According to HISS+SOC, Pt6MgAl (Fm-3m) has an electronic DOS in a window of about ±0.2 eV centered on the Fermi energy of 0.511 states/eV per atom. At the r2SCAN-L level, NaAlSe2 (C2/c) (+0.8% biaxial strain in the (001) plane) shows a cell volume per atom of 24.9 A^3/atom. According to GGA-PBEsol, B3 beryllium sulfide (ε_[001] = -1%, uniaxial) (remark: without LO-TO splitting) has an ω_max(Γ) of 582 cm^-1. At the optB88-vdW level, TaSn3S5Te3 (Pm) shows an electronic DOS in a window of about ±0.4 eV centered on the Fermi energy of 0.307 states/eV per atom. At the DFT-LDA level, B2PAs (P-4m2) shows a theoretical smallest valence-to-conduction band gap at the same k-point of 1.291 eV. According to HSE06 hybrid DFT, FeGa (P6/mmm) has a theoretical band gap of 0.00 eV. According to r2SCAN+D3(BJ), BiN2F5 (Immm) (+2.4% shear strain between [010] and [100]) has an energy difference ΔE with respect to the unstrained lattice of 0.200 meV atom⁻¹ and a shear stress of 0.160 GPa. At the DFT-LDA level, YGaO2S (P4mm) shows an E_form of -2.60 eV per atom. At the GGA-PBEsol level, Pd5In (P-6m2) shows a C33 of 291.9 GPa, a C44 of 47.77 GPa, a Drude ħω_p (rms average over x, y and z) of 3.919 eV, a bare in-plane plasma frequency ωp,ab of 4.244 eV, a ħω_p,c of 3.172 eV and a ρ0λ averaged over transport directions of 10.23 10⁻¹⁶ Ω m². At the PET-OMat-S (machine-learned potential) level, InGa2Al2P5 (I-4m2) shows an isotropic shear modulus μ (Hill approximation) of 43.83 GPa, a modulus of elasticity (Hill average) of 110.0 GPa, a C11 of 141.0 GPa, a C12 of 28.63 GPa, a C13 of 54.45 GPa and a C33 of 115.2 GPa. According to HSE06 hybrid DFT, SiC (C2/m) has a theoretical smallest valence-to-conduction band gap at the same k-point of 1.685 eV. In the lab, SiC (3C, F-43m) shows a smallest direct gap of 6.0 eV (298 K). According to r2SCAN+rVV10, SrPbSO6 (P312) has an electron effective mass m* of 0.45 m_e. According to GGA-PBEsol, Hg4ZnS5 (I-4m2) (at the lattice parameters of Cd4ZnS5) has a frequency of the lowest Γ-point optical mode (negative values denote imaginary frequencies) of 17.77 cm^-1. At the HSEsol level, Nb2VMn (Fm-3m) (remark: doubtful: a missing or small moment may come from starting with too little spin, or none) shows an electronic DOS in a window of about ±0.2 eV centered on the Fermi energy of 0.917 states/eV per atom. At the HSE06 hybrid DFT level, NiRh2 (Immm) (at the lattice parameters of IrRh2) shows an electronic DOS in a window of about ±0.2 eV centered on the Fermi energy of 0.602 states/eV per atom, a spin polarization near the Fermi level of -59.71 % and a maximum atom-resolved spin moment of 1.301 μ_B. At the BEEF-vdW level, C4S6 (P21/c) (remark: doubtful: it relaxed to a cell whose proportions differ from the given one's by over 8%) shows a theoretical smallest valence-to-conduction band gap at the same k-point of 1.911 eV. According to GGA-PBEsol, glaserite-type K3ScV2O8 has a frequency of the lowest Γ-point optical mode (negative values denote imaginary frequencies) of 41.22 cm^-1. At the r2SCAN+D4 level, Bi4Te4SeS (P2/m) shows an E_form of -0.35 eV per atom. At the DFT-LDA level, Zr3Co2In3 (P-62m) shows an electronic DOS in a window of about ±0.2 eV centered on the Fermi energy of 0.548 states/eV per atom. According to r2SCAN meta-GGA, AgCaScF6 (P3) has an E_form of -3.54 eV per atom. At the HSE06 hybrid DFT level, zirconium germanate (ZrGeO4) (Cmmm) shows a cell volume per atom of 11.1 A^3/atom. In the lab, ZrGeO4 (I41/a) shows a volume of 10.41 Å³/atom (diffraction). At the DFT-LDA level, 1T-tin diselenide shows a cell volume per atom of 25.0 A^3/atom. Experiment gives it a volume of 25.73 Å³/atom (diffraction). At the GGA-PBEsol level, BaMgC4 (Cmmm) shows a frequency of the lowest Γ-point optical mode (negative values denote imaginary frequencies) of -244.7 cm^-1, an ε∞ (isotropic average) of 3.657 and a direction-averaged n(0) of 1.912. According to MGGAC, Sr2CdO3 (P-3m1) has a theoretical band gap of 3.00 eV. According to r2SCAN meta-GGA, Cs2AuAs (Cmcm) (+0.75% biaxial strain parallel to (001)) has a theoretical smallest valence-to-conduction band gap at the same k-point of 1.244 eV. According to GGA-PBEsol, Cd6Zn2Se5Te3 (P3m1) has a C44 of 13.20 GPa, a Poisson's ratio (Voigt–Reuss–Hill average) of 0.356, a longitudinal wave velocity of the polycrystalline aggregate of 3.492 km s⁻¹, a shear sound speed (polycrystalline) of 1.653 km s⁻¹ and an elastic-constant Debye temperature TD of 180.6 K. At the GGA-PBEsol level, SnGeSiN4 (Imma) shows a theoretical band gap of 0.88 eV. According to rSCAN, AuSnBi (F-43m) has a cell volume per atom of 27.4 A^3/atom. According to SCAN, MgCuGa (I4mm) (remark: doubtful: it includes the strain energy of another functional's geometry) has an E_form of -0.14 eV per atom. At the GGA-PBEsol level, Ta2ZnAl (Amm2) (+3% biaxial strain parallel to (001)) shows a cell volume per atom of 16.6 A^3/atom. According to r2SCAN+D3(BJ), magnesium titanate (MgTiO3) (Cmc21) has a static εr of 95.4. Experimentally, MgTiO3 (R-3) has a static permittivity of 17 (ceramic, at 1 MHz). At the DD-PBE0 level, SrMgO2 (P4/nmm) shows a theoretical smallest valence-to-conduction band gap at the same k-point of 6.228 eV.